compound & space group & case & functional & result & measured \\
\hline
Y3Ir2Si3 & Cmcm & interstitial He & r²SCAN & He-induced change in net cell magnetic moment (one atom added) 0.00 μB & - \\
Sc3CoC4 & Immm & (110) surface & r2SCAN+rVV10 & E$_{surf}$ 2.13 J m-2 & - \\
MgHfO3 & R-3 & (0001) surface & r²SCAN & IP 6.05 eV & - \\
Al4GeS4 & F-43m & neutral S vacancy & r²SCAN & change in net spin moment caused by a single vacancy 0.00 μB & - \\
YTiSi & P4/nmm, #129 & - & r2SCAN+rVV10 & largest atom-resolved magnetic moment 0.69 μB; saturation magnetic polarisation J$_{s}$ 0.04 T; magnitude of the spin polarisation P at the Fermi energy 22 %; lowest energy among non-FM spin configurations, referenced to FM -5 meV per magnetic atom & - \\
SrO$_{3}$ & Aea2, #41 & - & r²SCAN & elastic shear modulus 20 GPa; Young modulus 54 GPa & - \\
CaAg$_{2}$Zn$_{3}$ & P6/mmm, #191 & - & PBEsol & formation enthalpy -0.25 eV atom⁻¹ & - \\
Ba$_{3}$MgSn$_{3}$ & C2/m, #12 & - & r2SCAN+rVV10 & formation enthalpy -0.77 eV atom⁻¹ & - \\
Zr$_{5}$Sb$_{4}$ & P6$_{3}$/mcm, #193 & - & r2SCAN, from the elastic constants & compressional wave speed in the polycrystal 4.81 km/s; polycrystalline shear wave velocity v$_{s}$ 2.55 km/s; θ$_{D}$ from the elastic constants C$_{ij}$ 300 K & - \\
Zn$_{2}$InGaO$_{5}$ & P6$_{3}$/mmc, #194 & - & DD-RSH-CAM with spin-orbit coupling & calculated band gap 4.52 eV & band gap = 3.16 eV (powder, diffuse reflectance) \\
Ca$_{3}$Ni$_{6}$Ge$_{2}$ & Im$\bar{3}$m, #229 & - & r²SCAN & volume 15.8 Å3/atom & - \\
post-perovskite MgGeO$_{3}$ & Cmcm, #63 & - & an optimally tuned hybrid with spin-orbit coupling & calculated band gap 5.66 eV & MgGeO3 (Pbca): optical gap = 5.68 eV (polycrystal, 295 K, diffuse reflectance) \\
SiS$_{2}$ & P2$_{1}$/c, #14 & - & r2SCAN+rVV10 & density 2.23 g/cm³; energy above the convex hull of competing phases -460 meV/atom; E$_{coh}$ per atom 4.41 eV atom⁻¹ & SiS2 (Ibam): cohesive energy = 4.21 eV per atom (heats of formation); SiS2 (orthorhombic, Ibam): density = 2.02 g/cm³ \\
Cd$_{5}$In$_{2}$Se$_{8}$ & I$\bar{4}$m2, #119 & - & G0W0 with spin-orbit coupling & calculated band gap 1.81 eV & - \\
Dy2MnIr3 & P63/mmc & (10-11) surface & r²SCAN & E$_{surf}$ 1.91 J m-2 & - \\
Pd2PbBi & Cmc21 & - & r²SCAN & magnetic moment per atom 0.00 μB per atom & - \\
MnPt$_{7}$Sb$_{2}$ & I4/mmm, #139 & - & r²SCAN & volume 17.6 Å3/atom & - \\
ScIrO4 & P2/c & - & r²SCAN & density 7.35 g/cm³; energy above the convex hull of competing phases 74 meV/atom; E$_{coh}$ per atom 5.76 eV atom⁻¹; total density of states (TDOS) at E$_{F}$ 0.21 per eV per atom & - \\
KYHgSe3 & Cmcm & - & r2SCAN+rVV10 & volume 28.0 Å3/atom & - \\
(11$\bar{2}$1)-oriented V$_{2}$Ru$_{3}$Be surface & P$\bar{3}$m1, #164 & - & r²SCAN & E$_{surf}$ 3.30 J m-2 & - \\
Ca4OF6 & P42/nmc & - & r²SCAN & magnetic moment per atom 0.00 μB per atom & - \\
Hf(CN$_{2}$)$_{2}$ & Pbcn, #60 & Ga$_{Hf}$ center & r2SCAN, against HSE06's band edges & acceptor transition level relative to the valence band maximum 0.88 eV; ionisation energy of the defect's deepest level with respect to the closer band edge 0.88 eV; defect emission peak energy 2.17 eV; defect capture barrier E$_{b}$ (classical) 1.44 eV & - \\
Zr$_{4}$ZnGa$_{10}$Al & P4mm, #99 & - & r2SCAN+rVV10 & formation enthalpy -0.52 eV atom⁻¹ & - \\
(011)-oriented SrAl$_{2}$Te$_{2}$Se$_{2}$ surface & Cccm, #66 & - & the study of adsorption in HSE06+D4 (starting from r2SCAN+rVV10's structures) & O adsorption energy (HSE06+D4) 0.63 eV; S adsorption energy (HSE06+D4) -0.08 eV; difference in adsorption energies ΔE$_{ads}$(O) − ΔE$_{ads}$(S) from D4-corrected HSE06 0.705 eV & - \\